Computed values

AgCuCs6O2 [P-6m2], (0001) biaxial strain, ε = -0.5% by PET-OMat-S (machine-learned potential) => V/N 42.3 Å³/atom
fcc nickel by PBE => V/N 10.9 Å³/atom; vs measured: volume 10.94 Å³/atom (diffraction)
CaSrTi2O6 [Amm2] by PBEsol => V/N 11.7 Å³/atom
Mn2Ti [P6_3/mmc] by PBEsol => V/N 12.2 Å³/atom; vs measured: volume 13.27 Å³/atom (diffraction)
WMo [Cmme], at 6 GPa by vdW-DF-cx => V/N 15.4 Å³/atom
hafnium dioxide [Pca2_1] by RPBE => V/N 11.5 Å³/atom; vs measured: HfO2 (P21/c): volume 11.53 Å³/atom (diffraction)
HgZnSSe [Pmm2], (001) biaxial strain, ε = +1.5% by Stillinger-Weber (force field) => V/N 24.2 Å³/atom
manganese(II) telluride [P6_3/mmc] by PBEsol => V/N 21.1 Å³/atom; vs measured: MnTe (Fm-3m): volume 26.73 Å³/atom (diffraction)
AuCu3SrSb2 [R3m] by MACE-MPA-0 (machine-learned potential) => V/N 20.7 Å³/atom
antimony tritelluride [R-3m], under an applied pressure of 6 GPa by PBE+D3(BJ) => V/N 28.0 Å³/atom; vs measured: Sb2Te3 (R-3m) at ambient pressure: volume 31.24 Å³/atom (diffraction)
Ni2P [P-62m], -3.6% uniaxial strain along [0001] by MACE-MPA-0 (machine-learned potential) => V/N 11.0 Å³/atom; vs measured: unstrained Ni2P (P-62m): volume 11.17 Å³/atom (diffraction)
TiRuAl2 [Fm-3m], at 4.5 GPa by PBEsol => V/N 14.0 Å³/atom
T-lanthanum cuprate [I4/mmm], (001) biaxial strain, ε = +2% by PBE => V/N 14.0 Å³/atom; vs measured: unstrained La2CuO4 (Cmce): volume 13.58 Å³/atom (diffraction)
MoSnS3Se [P3m1] by optB88-vdW => V/N 21.7 Å³/atom
Mg10TlCd [C2] by r2SCAN => V/N 22.2 Å³/atom
cubic cesium tin(IV) bromide by PBE => V/N 39.4 Å³/atom
LiF [Fm-3m], at 5 GPa by MACE-MPA-0 (machine-learned potential) => V/N 8.1 Å³/atom; vs measured: LiF (Fm-3m) at ambient pressure: volume 8.17 Å³/atom (diffraction)
Ta2ScLuO8 [Cm], uniaxial [100] strain of -2% by PET-MAD-S 1.6 (machine-learned potential) => V/N 14.0 Å³/atom
AuNiMn2Sb2 [R3m], under an applied pressure of 4 GPa by PBEsol => V/N 18.2 Å³/atom
GaScN2 [Cm], (001) biaxial strain, ε = -1.5% by PET-OMat-S (machine-learned potential) => V/N 12.8 Å³/atom
MoHfAg2F12 [Cmmm], under an applied pressure of 1.5 GPa by rev-vdW-DF2 (remark: doubtful) => V/N 14.5 Å³/atom
LiAuTe [Fddd], +3% uniaxial strain along [010] by PET-OMAD-S (machine-learned potential) => V/N 25.6 Å³/atom
MoReO6 [Cmmm], (100) biaxial strain, ε = -0.75% by PBE => V/N 14.8 Å³/atom
Nb3Ta2C2N3 [Amm2], (001) biaxial strain, ε = +3.6% by PBEsol => V/N 11.4 Å³/atom